DFT results

When BiTeCl [Pnma] is calculated with r2SCAN+rVV10, the formation enthalpy is -0.66 eV/atom. Experiment gives BiTeCl (P63mc) a formation enthalpy of -165.2 kJ/mol (298 K, from decomposition vapour pressure data).
When rock-salt ZrN [Fm-3m] is calculated with r²SCAN, the formation enthalpy is -1.94 eV/atom. Measurements on ZrN (Fm-3m) find a formation enthalpy of -88 kcal/mol (rock-salt, 298 K).
We ran r2SCAN+rVV10 on Hg3Te2I2 [I213] and found that its magnetic moment per atom is 0.00 μB/atom.
When ordered Sr$_{0.5}$Ca$_{0.5}$PdH$_2$ [P4mm] is calculated with r²SCAN, the formation enthalpy is -0.60 eV/atom.
When Sc$_2$B$_2$O$_5$F$_2$ [Cmmm] is calculated with HSE, the computed direct band gap is 6.77 eV.
We ran r²SCAN on MnPtGe [P-62m] and found that its atomic volume is 15.6 Å³/atom.
When K$_4$HI$_3$ [R3m] is calculated with r²SCAN, the formation enthalpy is -1.30 eV/atom.
We ran r²SCAN on Pb$_2$OF$_2$ [P-4m2] (remark: without LO-TO splitting) and found that its highest Γ-point phonon frequency is 383 cm⁻¹.
We ran HSE on LiBa$_2$AgH$_6$ [P4/mmm] and found that its computed band-gap energy is 1.17 eV.
When Cd(IO$_3$)$_2$ [Pca2$_1$] is calculated with r²SCAN, the optical dielectric constant is 4.06, the frequency of the softest optical mode at the Brillouin-zone center is 34 cm⁻¹, the ω$_{max}$(Γ) with LO–TO splitting is 814 cm⁻¹, the average frequency of the IR-active modes is 91 cm⁻¹ and the ionic contribution to the static dielectric constant is 7.3.
When YSc$_2$Se$_3$Cl$_3$ [P2/c] is calculated with r2SCAN+rVV10 (remark: or more), the highest hole effective mass in any crystal direction is 50 m_e.
When K$_2$LiVO$_4$ [I-4] is calculated with G0W0@r2SCAN, the computed minimum direct band gap (G0W0+SOC) is 6.95 eV and the computed energy of the minimum direct gap above E$_g$ in G₀W₀ with SO coupling is 0.07 eV.